MgZn4O5 (I-4) | MACE-MPA-0 (machine-learned potential) | elastic constant C44 66.09 GPa
BaSrZr2O6 (P4/mmm) | DFT-PBE | volume 14.8 Å³ per atom
B2 ZrRu (Pm-3m), (110)-oriented surface, 9.1 Å slab | DFT-PBEsol | density of states within about 0.2 eV of the Fermi level 0.770 states/eV per atom
CaAu2Cd (Fm-3m), Li substitutional on Au, 1-in-16 replacement | DFT-PBEsol | density of states within about 0.4 eV of the Fermi level 0.377 states/eV per atom
AlGa3Sb4 (P-43m) | DFT (LDA) (remark: doubtful: it includes the strain energy of another functional's geometry) | energy of mixing from GaSb and AlSb in the F-43m structure 2.716 meV/atom
β-TaNO (P21/c), P substitutional on O, 1-in-8 replacement | DFT-r2SCAN | net spin moment of the cell 0.999 μB | largest spin moment on one atom 0.293 μB
Co2NiSi6 (Immm), (100)-oriented surface, 5.7 Å slab | DFT-PBE | surface energy 1.62 J/m²
B1 zirconium(III) nitride, (001)-oriented surface, 20.4 Å slab | DFT-PBEsol | mean distance to the nearest neighbour 2.240 Å | distance between the film's outermost nuclei 18.29 Å | shortest distance between two atoms 2.136 Å
Cr2MoWN4 (Fmm2) | DFT-PBE (remark: doubtful) | formation energy -0.35 eV per atom
δ-tungsten mononitride | WC | density of states within about 0.2 eV of the Fermi level 0.492 states/eV per atom | mean Fermi velocity 7.328 10⁵ m/s
Sn5GeSi6P12, two-dimensional (2D) nanosheet | PBE0@PBE (remark: doubtful) | electron affinity 3.58 eV
WMoSi4 (Fddd), Cr substituting for Mo, 1 in 4 | DFT-PBEsol | lattice constant a 6.367 Å | lattice constant b 6.372 Å | lattice constant c 15.57 Å | mean distance from the doped site to its 10 nearest neighbours 2.561 Å | change in volume per atom -1.325 %
lanthanum copper oxyselenide (LaCuOSe) (P4/nmm) | DFT-PBEsol | lattice constant a 4.017 Å | lattice constant c 8.642 Å | density 7.084 g/cm³ | mean distance to the nearest neighbour 2.420 Å | shortest distance between two atoms 2.356 Å; vs measured: a = 4.067, c = 8.797 Å (powder, X-ray diffraction)
TiVO4 (Pc), (010) surface, 9.1 Å film | DFT-r2SCAN (remark: doubtful: it includes the strain energy of another functional's geometry) | surface energy 0.70 J/m²
K4NaCl5 (C2/m), (100)-oriented surface, 12.8 Å slab | DFT-PBE | electron affinity 1.10 eV
Au3TaS2Te2 (Cmm2), Nb substitutional on Ta, biaxially strained by -0.8% in the ordered crystal's own (010) plane, 1 out of 4 | PET-MAD-S 1.6 (machine-learned potential) | substitution energy -0.16 eV